Computed values

monoclinic Ba₂BiTaO₆ by revTPSS (remark: doubtful: it includes the strain energy of another functional's geometry) => formation energy from the elements -2.6 eV per atom
ordered Cd₀.₅Mg₀.₅S₀.₅Se₀.₅ [P3m1, no. 156] by PBE => me* 0.16 mₑ
cubic CsMnF3 [Pm-3m], on the lattice of CsCdF3 by r2SCAN => modulus of rigidity (Hill average) 23.58 GPa, polycrystalline Young's modulus (Hill) 59.19 GPa, elastic stiffness coefficient c11 62.25 GPa, elastic stiffness coefficient c12 29.29 GPa, elastic stiffness coefficient c44 29.97 GPa, largest single-site spin moment (m_max) 4.647 Bohr magnetons [experimental value: unstrained CsMnF3 (Pm-3m): ordered moment 4.77 μB (for Mn, 10 K, neutron powder diffraction)]
GaBP2 [R3m], -1% biaxial strain in the (0001) plane by PBE => lowest optical phonon frequency at Γ (imaginary shown as negative) 127.3 cm⁻¹
B2 NiMn, -3% strain applied along the [111] axis by PW91 => magnetic moment per atom 2.2 μ_B/atom
antifluorite potassium selenide, (001) in-plane biaxial strain of +1.5% by LDA => me* 0.30 mₑ
TaW2 [Fmmm], -2.4% uniaxial strain along [001] by PBEsol => lattice parameter along the a axis 3.204 Å, b lattice parameter 4.584 Å, lattice parameter c 13.17 Å, density 18.84 g/cc, mean nearest-neighbour distance 2.694 Å, minimum first-shell distance around W 2.671 Å
VRuNb₂O₈ [Immm, no. 71] by PBEsol (remark: doubtful) => magnetic moment per atom 0.0 μ_B/atom
ZrMo₃S₈ [Pmm2, no. 25], (010) in-plane biaxial strain of -1.2% by GFN1-xTB (tight binding) (remark: doubtful: it relaxed to a cell whose proportions differ from the given one's by over 8%) => calculated bandgap energy 0.1 eV
Pb₅CdSe₆ [C2/m, no. 12] by GFN1-xTB (tight binding) => modulus of rigidity (Hill average) 28.41 GPa, polycrystalline Young's modulus (Hill) 70.55 GPa, VRH Poisson's ratio 0.242, longitudinal wave velocity of the polycrystalline aggregate 3.116 km s⁻¹, shear sound speed (polycrystalline) 1.818 km s⁻¹, elastic Debye temperature θD 202.3 K
WMo3S8 [Pmm2] by r2SCAN+D3(BJ) => formation energy from the elements -1.1 eV per atom
CdMgTe2 [P3m1], +1.6% biaxial strain in the (0001) plane by PBEsol (remark: doubtful) => mean high-frequency relative permittivity 6.990, orientationally averaged refractive index in the long-wavelength limit 2.644
GaTe (gallium telluride), 2D slab, lattice parameters set to GaSe values by PBEsol => E_vac − E_VBM 4.2 eV
Ga₃PAsSb [Imm2, no. 44] by PET-MAD-S 1.6 (machine-learned potential) => cell volume per atom 24 Å3/atom
ZrPtS₄ [P2/m, no. 10], -4.5% strain applied along the [010] axis by PET-OMat-S+D3(BJ) (machine-learned potential) => cell volume per atom 20 Å3/atom
Ca2LaRuO6 [R-3], on the lattice of Ba2LaRuO6 by HSE06@PBE => largest single-site spin moment (m_max) 2.025 Bohr magnetons
Ge₄Si₃ [R3m, no. 160], (0001) in-plane biaxial strain of -3.6% by PBE => cell volume per atom 21 Å3/atom
BiSbSTe2 [Cm], -1.6% biaxial strain in the (100) plane by PBE+D3(BJ) => lattice parameter along the a axis 19.94 Å, b lattice parameter 4.126 Å, lattice parameter c 7.158 Å, density 7.027 g/cc, mean nearest-neighbour distance 2.904 Å, minimum first-shell distance around S 2.686 Å
rock-salt tin antimonide [Fm3̄m, no. 225], +0.5% strain applied along the [001] axis by r2SCAN => cell volume per atom 29 Å3/atom [experimental value: unstrained SnSb (Fm-3m): volume 28.79 Å³/atom (diffraction)]
HfAgGe [P-62m], at 2 GPa by PBEsol => lattice parameter along the a axis 6.732 Å, lattice parameter c 3.956 Å, density 11.52 g/cc, mean nearest-neighbour distance 2.640 Å, average Ag-site bond length (12 nearest neighbors) 2.895 Å
Tl3AsSe3 [R3m] by HSEsol => calculated bandgap energy 1.2 eV [experimental value: band gap 1.3 eV]
Ti2NbN3 [Immm], -2% biaxial strain in the (100) plane by PET-MAD-S 1.6 (machine-learned potential) => ΔE vs. the undeformed cell 12.03 meV per atom, average in-plane stress (tensile positive) -10.12 GPa
ordered Hf₀.₂₅Zr₀.₇₅Se₂ [Cmmm, no. 65] by PBEsol => density 6.554 g/cc, mean nearest-neighbour distance 2.803 Å, lattice parameter along the a axis 9.184 Å, b lattice parameter 13.04 Å, lattice parameter c 4.587 Å, average Se-site bond length (4 nearest neighbors) 2.815 Å
GaBAl2N4 [P3m1] by PBE0@PBE => calculated bandgap energy 5.4 eV